Calculated properties

According to RPBE, kesterite CZTS has a theoretical bandgap of 0.00 eV.
As measured, Na2Ga2GeS6 (Fdd2) has a band gap of 3.29 eV (orthorhombic). According to G0W0 from r2SCAN, Na$_{2}$Ga$_{2}$GeS$_{6}$ (Fdd2, no. 43) (on the r2SCAN structure) has a theoretical bandgap of 4.56 eV.
Measurements on AgCl (Fm-3m) find a band gap of 3.2 eV (indirect). At the r2SCAN with spin-orbit coupling level, rock salt silver chloride (Fm$\bar{3}$m, no. 225) (on the r2SCAN structure) shows a theoretical bandgap of 1.43 eV.
At the B3LYP level, α-BeH2 (Ibam) shows a theoretical bandgap of 7.79 eV.
In experiments on Cs2CdGe3S8 (P212121), the band gap is 3.38 eV (orthorhombic). According to PBE0, Cs$_{2}$CdGe$_{3}$S$_{8}$ (P2$_{1}$2$_{1}$2$_{1}$, no. 19) has a theoretical bandgap of 4.31 eV.
At the HSEsol level, samarium aluminate perovskite (remark: 4f levels left out) shows a theoretical bandgap of 6.26 eV.
At the TASK level, tetragonal barium tungstate (on the r2SCAN structure) shows a theoretical bandgap of 5.88 eV.
Experimentally, PbTe (Fm-3m) has a band gap of 0.31 eV (rock salt, 300 K). At the HSE06 hybrid DFT level, rock-salt PbTe (Fm-3m) (on the r2SCAN+rVV10 structure) shows a theoretical bandgap of 1.16 eV.
At the TASK level, Na$_{3}$MoO$_{4}$Cl (P4/nmm, no. 129) (on the r2SCAN structure) shows a theoretical bandgap of 5.30 eV.
At the r2SCANh level, Y-124 (Y124) shows a theoretical bandgap of 0.00 eV.
In experiments on NaSc(SeO3)2 (Pnma), the optical gap is 5.5 eV (298 K, UV-vis diffuse reflectance). At the HSE06 hybrid DFT level, NaSc(SeO3)2 (Pnma) shows a theoretical bandgap of 5.46 eV.
When Tl2TeBr6 (P4/mnc) is measured, the optical gap is 2.06 eV (optical). According to HSE06 hybrid DFT, Tl$_{2}$TeBr$_{6}$ (P4/mnc, no. 128) has a theoretical bandgap of 2.83 eV.
According to MS2, Pr$_{3}$Ga$_{3}$Ge$_{2}$O$_{10}$S$_{3}$ (P$\bar{6}$2c, no. 190) (remark: 4f levels left out) has a theoretical bandgap of 3.54 eV.
In experiments on SrPbO3 (Pnma), the band gap is 1.76 eV (optical). At the G0W0 from HSE06 level, orthorhombic perovskite strontium plumbate (on the r2SCAN structure) shows a theoretical bandgap of 1.78 eV.
Measurements on SrIn2O4 (Pnma) find a band gap of 3.6 eV (tunnel structure). At the CAM-B3LYP level, CaFe2O4-type strontium indate (on the r2SCAN structure) shows a theoretical bandgap of 6.49 eV.
Experimentally, RuSe2 (Pa-3) has a band gap of 0.9 eV. According to DD-RSH-CAM with spin-orbit coupling, ruthenium diselenide (RuSe$_{2}$) (Pa$\bar{3}$, no. 205) (on the r2SCAN structure) has a theoretical bandgap of 1.16 eV.
Experiment gives CuAlS2 (I-42d) a band gap of 3.35 eV (chalcopyrite). According to PBE0, chalcopyrite copper aluminum disulfide has a theoretical bandgap of 3.85 eV.
According to HSEsol, jadarite (NaLiHSiB$_{3}$O$_{8}$) has a theoretical bandgap of 7.16 eV.
When GdN (Fm-3m) is measured, the band gap is 0.95 eV (film, 95 nm, optical absorption). At the r2SCAN+U, with Gd³⁺ and U = 5 eV level, rock salt gadolinium nitride (on the r2SCAN structure) shows a theoretical bandgap of 0.00 eV.
In experiments on CuNb3O8 (P21/c), the band gap is 1.3 eV (300 K). According to r2SCAN0, CuNb$_{3}$O$_{8}$ (P2$_{1}$/c, no. 14) (on the r2SCAN structure) has a theoretical bandgap of 2.60 eV.
According to B3LYP, TiBr4 (Pa-3) (remark: it relaxed far from the starting structure) has a theoretical bandgap of 4.54 eV.
According to B3LYP, Ca3Cr2Si3O12 (Ia-3d) has a theoretical bandgap of 5.43 eV.
Experiment gives Ba8Sn4S15 (Pca21) a band gap of 2.31 eV (orthorhombic). At the B3LYP level, Ba$_{8}$Sn$_{4}$S$_{15}$ (Pca2$_{1}$, no. 29) (on the r2SCAN+rVV10 structure) shows a theoretical bandgap of 3.24 eV.
In experiments on SrBi2Nb2O9 (Cmc21), the band gap is 3.43 eV (orthorhombic). According to G0W0 from r2SCAN, plus r2SCAN's shift by spin-orbit coupling, ferroelectric strontium bismuth niobate (on the r2SCAN structure) has a theoretical bandgap of 3.99 eV.
According to DD-RSH-CAM with spin-orbit coupling, CsPbI$_{2}$Br (Pnma, no. 62) (on the r2SCAN+rVV10 structure) has a theoretical bandgap of 1.92 eV.
At the evGW0 level, Li$_{2}$SO$_{4}$·H$_{2}$O (P2$_{1}$, no. 4) (on the r2SCAN structure) shows a theoretical bandgap of 10.20 eV.
In the lab, GaS (P63/mmc) shows a band gap of 2.5 eV. At the G0W0 from HSE06 level, beta-GaS (P63/mmc) (on the r2SCAN+rVV10 structure) shows a theoretical bandgap of 2.95 eV.
Experiment gives ZnAs2 (P21/c) a band gap of 1.05 eV (a direct gap, at an unstated temperature, from exciton absorption spectra). According to PBE0, monoclinic zinc diarsenide (on the r2SCAN structure) has a theoretical bandgap of 1.52 eV.
Measurements on Bi4GeTe7 (P-3m1) find a band gap of 0.21 eV (powder, temperature dependence of resistivity in the intrinsic region). According to DD-r2SCANH, Bi$_{4}$GeTe$_{7}$ (P$\bar{3}$m1, no. 164) (on the r2SCAN+rVV10 structure) (remark: without spin–orbit coupling, which may invert its bands) has a theoretical bandgap of 0.92 eV.
According to r2SCAN+D4, orthorhombic potassium thioantimonate has a theoretical bandgap of 2.71 eV.
As measured, NiF2 (P42/mnm) has a band gap of 9.0 eV. According to rev-vdW-DF2, rutile-type nickel fluoride has a theoretical bandgap of 1.22 eV.
Experiment gives SbSI (Pnma) an optical gap of 1.95 eV (paraelectric, 300 K, optical absorption edge). At the HISS level, paraelectric antimony sulfoiodide (on the r2SCAN+rVV10 structure) shows a theoretical bandgap of 2.52 eV.